In the lab, unstrained SnO2 (P42/mnm) shows a volume of 11.91 Å³/atom (diffraction). According to DFT (PBEsol), rutile SnO2 [P42/mnm] (-2.25% biaxial strain in the (100) plane) has a volume per atom of 12.0 Å³/atom.

According to MS-B86bl, monoclinic Ge$_{2}$SnTe$_{4}$ [C2/m, #12] (-0.8% biaxial strain in the (001) plane) has a DOS near E$_{F}$ (about ±0.2 eV) of 0.398 states/eV per atom.

At the DFT (r2SCAN) level, cubic Cs$_{2}$TlAlCl$_{6}$ [Fm$\bar{3}$m, #225] shows a density of 3.790 g/cm^3, a mean nearest-neighbour distance of 2.702 Å, a length of lattice vector a of 10.76 Å and an Al-site bond length averaged over the 6 nearest neighbours of 2.333 Å.

According to DFT (r2SCAN), tetragonal Fe$_{4}$CoPdAu$_{2}$ [I4/mmm, #139] (remark: doubtful: it includes the strain energy of another functional's geometry) has a ΔH$_{f}$ of 0.06 eV per atom.

According to AM05, Ti4CoSe8 [C2/m] has a DOS near E$_{F}$ (about ±0.4 eV) of 0.619 states/eV per atom, a spin polarization around the Fermi energy of -25.49 % and a largest on-site spin moment of 1.456 μ_B.

At the MACE-MPA-0+D3(BJ) (machine-learned potential) level, monoclinic Cd$_{3}$Mg$_{3}$S$_{4}$Se$_{2}$ [C2/m, #12] shows an arithmetic mean of the Voigt and Reuss shear moduli of 38.03 GPa, a Young's modulus E in the Hill approximation of 97.59 GPa, a ν$_{VRH}$ of 0.283, an aggregate compressional wave velocity V$_{P}$ of 5.043 km s⁻¹, a polycrystalline transverse sound velocity of 2.774 km s⁻¹ and a Debye temperature derived from elastic moduli of 342.0 K.

At the TPSS level, trigonal SnPtS$_{3}$Te [P3m1, #156] (-0.8% uniaxial strain along [11-20]) shows a DOS near E$_{F}$ (about ±0.2 eV) of 0.255 states/eV per atom.

At the PBEsol+DMFT level, monoclinic Fe$_{2}$Pt$_{3}$Pd$_{7}$ [C2/m, #12] shows a calculated band-gap energy of 0.00 eV.

At the r2SCAN+D3(BJ)-ATM level, hexagonal La$_{3}$Pt$_{2}$CuIn$_{3}$ [P$\bar{6}$2m, #189] (+3% shear strain between [0001] and [1-100]) shows a DOS near E$_{F}$ (about ±0.2 eV) of 0.569 states/eV per atom, an E$_{strain}$ of 3.263 meV/atom and a shear stress τ of 1.477 GPa.

At the DFT (PBEsol) level, orthorhombic Fe$_{3}$Co$_{3}$Mn$_{2}$ [Fmmm, #69] (remark: doubtful) shows a density of 9.071 g/cm^3, a mean nearest-neighbour distance of 2.437 Å, a length of lattice vector a of 6.846 Å, a b lattice parameter of 6.937 Å, a c of 7.004 Å and a Mn-site bond length averaged over the 12 nearest neighbours of 2.450 Å.

At the DFT (PBEsol) level, Ag2CoAl3 [P4/mmm] shows a polycrystalline transverse sound velocity of 2.743 km s⁻¹ and a Debye temperature derived from elastic moduli of 376.5 K.

According to DFT (r2SCAN), tetragonal Y$_{3}$ZnGa$_{2}$ [I4/mmm, #139] (I4/mmm order with 56% unlike pairs) has a DOS near E$_{F}$ (about ±0.4 eV) of 0.520 states/eV per atom and an energy per atom referenced to the P4/mmm atomic arrangement of -5.316 meV/atom.

According to rSCAN, Zn6S2Se3Te [Pm] has a reciprocal of the direction-averaged inverse hole effective mass of 0.341 mₑ.

At the DFT (r2SCAN) level, tetragonal Rh$_{5}$Fe [P4/mmm, #123] shows a DOS near E$_{F}$ (about ±0.4 eV) of 1.207 states/eV per atom and a largest on-site spin moment of 3.092 μ_B.

At the DFT (r2SCAN) level, rhombohedral Nb$_{2}$Os$_{3}$Sn$_{2}$ [R3m, #160] shows an energy at which optical absorption first reaches 10 per micrometre of 1.410 eV, a reflectivity R(λ = 589 nm) of 55.53 %, a refractive index at 589 nm of 5.834, an imaginary refractive index (589 nm) of 2.403, a refractive index at 193 nm of 1.522 and an imaginary refractive index (193 nm) of 2.524.

According to DFT (PBEsol), fcc Au has a DOS near E$_{F}$ (about ±0.2 eV) of 0.285 states/eV per atom and an average Fermi velocity of 13.38 10⁵ m/s.

At the DFT (PBEsol) level, Sc3GaAlSb5 [Imm2] shows a volume per atom of 32.5 Å³/atom.

According to PBEsol+DMFT, orthorhombic Fe$_{3}$B [Pnma, #62] has a largest long-lived d-shell local moment in the paramagnetic state of 1.229 μ_B, a highest instantaneous on-site magnetic moment of the d electrons of 2.095 μ_B and a quasiparticle mass renormalization of 2.315.

According to MACE-MPA-0 (machine-learned potential), tetragonal LiYO$_{2}$ has an incompressibility of 84 GPa.

At the optPBE-vdW level, orthorhombic In$_{4}$AsSb$_{3}$ [Pmm2, #25] (remark: doubtful: it includes the strain energy of another functional's geometry) shows an energy per atom referenced to the I$\bar{4}$2m atomic arrangement of 1.710 meV/atom.

According to SevenNet-0 (machine-learned potential), monoclinic PdV$_{2}$AsTe [P2$_{1}$/m, #11] has an incompressibility of 84 GPa.

According to DFT (PBEsol), tetragonal YHfCoGe$_{2}$ [I$\bar{4}$m2, #119] has a calculated band-gap energy of 0.00 eV.

According to DFT (r2SCAN), MgAl2PbO6 [R3] (on the lattice of MgAl2GeO6) has a C$_{33}$ of 380.9 GPa, a C$_{44}$ of 135.2 GPa, a ν$_{VRH}$ of 0.296, an aggregate compressional wave velocity V$_{P}$ of 8.113 km s⁻¹, a polycrystalline transverse sound velocity of 4.367 km s⁻¹ and a Debye temperature derived from elastic moduli of 697.4 K.

At the DFT (r2SCAN) level, NiAl2 [Fm-3m] (on the lattice of PdAl2) shows a magnetic moment of 0.00 μB per atom.